| crystal | space group | system | functional | result | lab value |
|---|---|---|---|---|---|
| W2Si | I4/mcm | - | rMS-RPBEl | density of states within about 0.2 eV of the Fermi energy 0.579 states/eV per atom | - |
| Ti₃ReNi₂ | #123 | +3% strain applied along the [100] axis | DFT-r2SCAN | density of states within about 0.2 eV of the Fermi energy 1.035 states/eV per atom; strain energy Es 6.670 meV/atom; applied uniaxial stress (σ > 0 for tension) 5.344 GPa | - |
| ZrNbAs₂ | #187 | - | DFT-r2SCAN | density of states within about 0.2 eV of the Fermi energy 0.512 states/eV per atom | - |
| NbCoRuSi2 | I-4m2 | - | r2SCAN+rVV10 | density of states within about 0.2 eV of the Fermi energy 0.531 states/eV per atom | - |
| NiSi | Pmmn | - | DFT-PBEsol | density of states within about 0.2 eV of the Fermi energy 0.232 states/eV per atom; average Fermi velocity 4.624 10⁵ m/s; ħω_p (directional average) 3.939 eV; direction-averaged ρλ 18.40 10⁻¹⁶ Ω m² | NiSi (Pnma): plasma energy 3.8 eV (Drude fit to optical constants) |
| GdCuMnGe₂ | #119 | - | r2SCAN+SOC | density of states within about 0.2 eV of the Fermi energy 0.397 states/eV per atom; max. atomic spin moment ms 6.849 μ_B; largest single-atom μ_orb (magnitude) 0.008 μ_B | - |
| Ca₂Cu₃Sb | #166 | - | DFT-HSE06 | density of states within about 0.2 eV of the Fermi energy 0.429 states/eV per atom | - |
| NiAu₄Cu | #123 | - | DFT-HSE06 | density of states within about 0.2 eV of the Fermi energy 0.302 states/eV per atom | - |